First-principles data

CrFeCoZn [F-43m]
functional: PET-OMat-S (machine-learned potential)
cell volume per atom: 12.3 A^3/atom

ScLuIn2O6 [I-42m]
functional: GGA-PBEsol
cell volume per atom: 12.7 A^3/atom

L10 NiCu [P4/mmm]
functional: LDA
cell volume per atom: 10.4 A^3/atom

NiPd [P-6m2]
functional: PET-OMat-S (machine-learned potential)
cell volume per atom: 13.3 A^3/atom

MgInAlO4 [R3m], +1.6% (0001) biaxial strain
functional: r²SCAN
cell volume per atom: 11.3 A^3/atom

PtS2 [P-3m1]
functional: MACE-MPA-0+D3(BJ) (machine-learned potential)
remark: doubtful: it relaxed to a cell whose proportions differ from the given one's by over 8%
cell volume per atom: 18.3 A^3/atom
experimental value: volume 18.26 Å³/atom (diffraction)

YPbPI2 [P-6m2], under 2 GPa
functional: PBE+D3(BJ)
cell volume per atom: 37.8 A^3/atom

alpha-GeTe [R3m]
functional: LDA
cell volume per atom: 26.0 A^3/atom
experimental value: GeTe (Fm-3m): volume 27.16 Å³/atom (diffraction)